Calculated properties

Task: estimate the r²SCANh result for Zn₂SiS₄ (I4̄, No. 82).
Answer: magnetic moment per atom 0.00 μB per atom

Q: What does DFT (r2SCAN) give for CsKFe₂O₄ (I4̄, No. 82)?
A: The magnetic moment per atom is 0.00 μB per atom.

Task: estimate the DFT (r2SCAN) result for Ba₃YRu₂O₉ (P6₃/mmc, No. 194).
Answer: G-modulus 56 GPa and Young's modulus E 146 GPa

Q: What does r²SCAN+rVV10 give for GdSbTe (P4/nmm)?
A: The V/N is 28.3 Å³/atom.

Q: What does r²SCAN+U give for MnF₄ (P4̄2₁m, No. 113)?
A: The density ρ is 3.70 g/cm³.

Task: estimate the DFT (PBE) result for CaMg₂BN₃ (P4/mmm, No. 123).
Answer: ΔE_f -0.79 eV atom⁻¹

Task: estimate the r²SCAN+rVV10 result for CsRbBr (P3m1, No. 156).
Answer: ΔE_f -1.28 eV atom⁻¹

Task: estimate the DFT (PBE) result for MgHf2O5 (Cmcm).
Answer: density ρ 7.05 g/cm³, E_hull (compound itself excluded from the hull) 8 meV atom⁻¹ and cohesive energy E_c 7.00 eV atom⁻¹

Task: estimate the HSEsol result for Li₂AuAs (Cmcm, No. 63).
Answer: calculated band gap 0.00 eV

Task: estimate the DFT (r2SCAN) result for Co₅H (C222₁, No. 20).
Answer: V/N 9.2 Å³/atom

Q: What does DFT (r2SCAN) give for RbKSrBr₄ (Imma, No. 74)?
A: The V/N is 44.3 Å³/atom.

Task: estimate the DFT (r2SCAN) result for Hf₂Zr₃Sb₃ (P6₃/mcm, No. 193).
Answer: calculated band gap 0.00 eV

Q: What does hybrid DFT (HSE06) give for LiNdS₂ (R3̄m, No. 166) (remark: 4f levels left out)?
A: The calculated minimum direct band gap is 3.51 eV.

Q: What does hybrid DFT (HSE06) give for SrLu₂BeO₅ (I4/mcm, No. 140)?
A: The calculated minimum direct band gap is 6.19 eV.

Q: What does r²SCAN+U give for Fe₄B₆O₁₃ (P6₃mc, No. 186)?
A: The ΔE_f is -2.12 eV atom⁻¹.

Q: What does DFT (r2SCAN) give for ZrSiSb (I4/mmm, No. 139)?
A: The ΔE_f is -0.58 eV atom⁻¹.

Task: estimate the r²SCANh result for double perovskite La₂ZnTiO₆.
Answer: calculated minimum direct band gap 4.36 eV, density ρ 6.58 g/cm³ and E_hull (compound itself excluded from the hull) -5 meV atom⁻¹
In the lab, it shows a band gap of 3.9 eV (powder, diffuse reflectance).

Task: estimate the DFT (r2SCAN) result for Fe₅Al₄ (I4/mmm, No. 139).
Answer: ΔE_f -0.17 eV atom⁻¹

Q: What does vdW-DF3-opt2 give for TaTcO₄Cl₄ (Amm2, No. 38)?
A: The density ρ is 3.92 g/cm³ and the E_hull (compound itself excluded from the hull) is 49 meV atom⁻¹.

Q: What does DFT (r2SCAN) give for Ba2CO4 (Pnma)?
A: The magnetic moment per atom is 0.00 μB per atom.

Task: estimate the DFT (r2SCAN) result for Na5Cu3O6 (C2).
Answer: calculated band gap 0.41 eV

Task: estimate the DFT (r2SCAN) result for YCo₂Al₅ (Immm, No. 71).
Answer: ΔE_f -0.44 eV atom⁻¹

Task: estimate the r²SCAN+rVV10 result for PrBi2O4Br (P4/mmm).
Answer: ΔE_f -2.15 eV atom⁻¹

Q: What does hybrid DFT (HSE06) give for Ga₃Al₂As₅ (I4̄m2, No. 119)?
A: The calculated minimum direct band gap is 1.83 eV.
When Al0.40Ga0.60As (alloy, F-43m) is measured, the band gap is 1.92 eV (film, 296 K, band-edge photoluminescence peak energy, composition by AES).